Simulation summary

Formula; Space group; Case; Theory; Remark; Result; lab value
Cs2AgPbBr3Cl3; Fmm2; -; vdW-DF3-opt1; -; E_f -1.45 eV per atom; -
Sr2RuCuO6; #146; -; WC; -; "electronic density of states near the Fermi level (within about 0.4 eV) 0.519 states/eV per atom; spin polarization around the Fermi energy 47.93 %; highest spin magnetic moment among all atomic sites 0.818 μ_B"; -
Y5Ru2Ga; #69; Al atom occupying a Ga lattice site, 1 of 4 replaced; GGA-PBEsol; -; electronic density of states near the Fermi level (within about 0.4 eV) 0.783 states/eV per atom; -
rocksalt yttrium mononitride; -; -; HSE; -; V/N 14.5 A^3/atom; volume = 14.50 Å³/atom (diffraction)
CsAuI4O12; #5; neutral I vacancy defect (site 1 of 2), relative to the pure elements, supercell of 36 atoms; MACE-MPA-0 (machine-learned potential); -; formation energy 3.18 eV; -
ordered NbW0.5Mo1.5; #65; neutral Nb antisite on the W site, relative to the pure elements, supercell of 36 atoms; HSE; doubtful: it includes the strain energy of another functional's geometry; formation energy -0.20 eV; -
ordered PbS0.25Se0.75; #65; -; r²SCAN; -; "cell parameter a 8.666 Å; b lattice parameter 12.26 Å; c lattice constant 4.333 Å"; -
In3Al2N2P3; Imm2; (100) surface, 5.6 Å film; HSE12s; -; EA 4.26 eV; -
Ag2MnF5; #15; -; MS0; -; highest spin magnetic moment among all atomic sites 3.689 μ_B; -
SrRuP; #129; (100) surface, film 10.0 angstroms in thickness; MS1; -; electronic density of states near the Fermi level (within about 0.2 eV) 0.701 states/eV per atom; -
Ti2CGe; #166; neutral Ge antisite on the Ti site, 28-atom host supercell; HSE; -; electronic density of states near the Fermi level (within about 0.4 eV) 0.344 states/eV per atom; -
Ra2TeH2; #139; (101) surface, film 4.2 angstroms in thickness; HSEsol; -; calculated electronic band gap 2.67 eV; -
La3Co2Si2N3; #139; (100) surface, film 5.7 angstroms in thickness; r²SCAN; -; "mean NN distance 2.119 Å; slab thickness d between the centres of the outermost atoms 3.950 Å; shortest interatomic contact 1.739 Å"; -
RhPt2; #139; Pd atom occupying a Rh lattice site, 1 of 9 replaced; GGA-PBEsol; -; ΔE_sub 0.05 eV; -
Hf3CSb; Cmcm; -; r²SCAN; -; "cell parameter a 3.525 Å; b lattice parameter 11.49 Å; c lattice constant 8.881 Å"; -
Ag3Al7; #12; (110) surface, film 5.8 angstroms in thickness; vdW-DF-C09; doubtful; electronic density of states near the Fermi level (within about 0.2 eV) 0.331 states/eV per atom; -